orthorhombic TaV2Ge6 in C222 | PET-OMat-S (machine-learned potential) (remark: without LO-TO splitting) | highest phonon wavenumber at q = 0 (without LO–TO splitting): 268 cm-1
monoclinic SBN50 in P2/m | HSE06 (remark: doubtful: the cell and its end members may not have kept one structure) | energy of mixing ΔE_mix (reference states: BaNb2O6 and SrNb2O6, both in space group Pbam): 3.880 meV/atom
PbSi2CGe2 in P3m1, +3% biaxial strain in the (11-20) plane | r2SCAN | lowest zone-center optical phonon frequency (negative if imaginary): 61.34 cm-1
K2BaMgP2 in P-4m2 | mBJ | average electron effective mass: 0.29 m₀
Sn3Se2Te in P21/m | WC (remark: doubtful: it includes the strain energy of another functional's geometry) | formation energy per atom: -0.43 eV atom⁻¹
rhombohedral Ag2ZrTeO6 in R3 | MACE-MPA-0 (machine-learned potential) | lowest zone-center optical phonon frequency (negative if imaginary): 55.94 cm-1
orthorhombic In4NAs3 in Amm2 | r2SCAN (remark: without LO-TO splitting) | highest phonon wavenumber at q = 0 (without LO–TO splitting): 438 cm-1
Se in C2/m, at 4 GPa | rVV10 | cell volume per atom: 24.4 A^3/atom; vs observed: Se (P21/c) at ambient pressure: volume = 30.28 Å³/atom (diffraction)
tetragonal Ba3Ga2O6 in I4/mmm, on the lattice of Sr3Ga2O6 | GW (G₀W₀@r2SCAN) | computed band gap: 2.95 eV
orthorhombic ordered Sc0.8In0.2N in Immm | r2SCAN | cell volume per atom: 11.6 A^3/atom
rhombohedral Mo2W5 in R-3m | r2SCAN+SOC | cell volume per atom: 15.8 A^3/atom
tetragonal Fe4Ir in I4/m, +3% uniaxial strain along [110], other dimensions held | r2SCAN | lowest zone-center optical phonon frequency (negative if imaginary): 154.8 cm-1
rhombohedral Y2SnC in R-3m | r2SCAN | electronic DOS in a window of about ±0.2 eV centered on the Fermi energy: 0.277 states/eV per atom | mean carrier speed at the Fermi energy: 6.556 10⁵ m/s
zincblende aluminium antimonide, +2.25% shear strain between [110] and [001] | GW (G₀W₀@r2SCAN) | computed Eg^dir: 2.419 eV; vs observed: unstrained AlSb (F-43m): smallest direct gap = 2.22 eV (300 K)
tetragonal silicon(IV) selenide in I-42d | PET-OMAD-S (machine-learned potential) | lowest zone-center optical phonon frequency (negative if imaginary): 64.26 cm-1 | mean κ_lat (T = 300 K): 3.199 W/m·K | basal-plane (⊥ c) lattice thermal conductivity at T = 300 K: 2.920 W/m·K | lattice thermal conductivity κL along c at 300 K: 3.756 W/m·K | average κL at 300 K (isotopically pure): 3.300 W/m·K
tetragonal ordered In0.4Ga0.6Sb in I-4m2 | PBEsol | elastic stiffness coefficient c44: 31.79 GPa | Poisson's ratio (Voigt–Reuss–Hill average): 0.274 | empirically estimated Vickers hardness: 3.802 GPa | isotropic aggregate VP: 3.793 km s⁻¹ | isotropic aggregate VS: 2.115 km s⁻¹ | Debye temperature derived from elastic moduli: 223.4 K
CuY2ScN in P4/mmm | r2SCAN | cell volume per atom: 19.7 A^3/atom
cubic LiTiPdGa in F-43m | LDA | cell volume per atom: 13.5 A^3/atom
tetragonal Ni2AuIn in P4/mmm | HSE06 | cell volume per atom: 14.4 A^3/atom
tetragonal AgMg2GaS4 in I-42m | HSE06 | cell volume per atom: 22.2 A^3/atom
SrLaCu2As2 in P-3m1 | PBEsol | resistivity ρ at 300 K: 54.9 μΩ·cm
HfPd2P2 in P-3m1 | HSE06 | electronic DOS in a window of about ±0.2 eV centered on the Fermi energy: 0.371 states/eV per atom | GH: 51.11 GPa | modulus of elasticity (Hill average): 138.7 GPa | elastic stiffness coefficient c11: 248.1 GPa | elastic stiffness coefficient c12: 133.0 GPa | elastic stiffness coefficient c13: 116.3 GPa
orthorhombic Ta2Mo2CN3 in Pmm2 | MACE-MPA-0 (machine-learned potential) (remark: without LO-TO splitting) | highest phonon wavenumber at q = 0 (without LO–TO splitting): 553 cm-1
monoclinic Li2AcGaSe3S in Cm | PBEsol | hole effective mass (harmonic mean over directions): 0.611 m₀ | GH: 26.72 GPa | modulus of elasticity (Hill average): 68.43 GPa | Poisson's ratio (Voigt–Reuss–Hill average): 0.281 | isotropic aggregate VP: 4.046 km s⁻¹
hexagonal TaW2MoP4 in P-6m2 | r2SCAN | phonon resistivity ρph perpendicular to c at T = 300 K: 20.93 μΩ·cm | 300 K lattice-scattering resistivity along c: 14.20 μΩ·cm | electron-phonon coupling constant λ: 0.324 | electronic mean free path ℓ at 300 K: 8.020 nm
orthorhombic Mo2RhCo in Pmmm | PET-MAD-S 1.6 (machine-learned potential) | cell volume per atom: 13.7 A^3/atom
trigonal Pb2GeSe2Te in P3m1 | HSE06 | computed band gap: 0.99 eV
tetragonal FrRb2TaO4 in I-42m, -2% biaxial strain in the (001) plane | r2SCAN+D3(BJ)-ATM | cell volume per atom: 23.4 A^3/atom
NaIrF6 in R-3, +3% uniaxial strain along [1-100] | PBEsol | lowest zone-center optical phonon frequency (negative if imaginary): 41.49 cm-1
rhombohedral SnSi6C7 in R3m | TASK | average electron effective mass: 0.40 m₀
tetragonal HfPd in P4/nmm | PBEsol+SOC | formation energy per atom: -0.63 eV atom⁻¹; vs observed: HfPd (Cmcm): formation enthalpy = -134.8 kJ/mol (high-temperature mixing calorimetry at 1400 K)
rhombohedral ZrSn3S8 in R-3m | PET-MAD-S 1.6 (machine-learned potential) | compression modulus: 44 GPa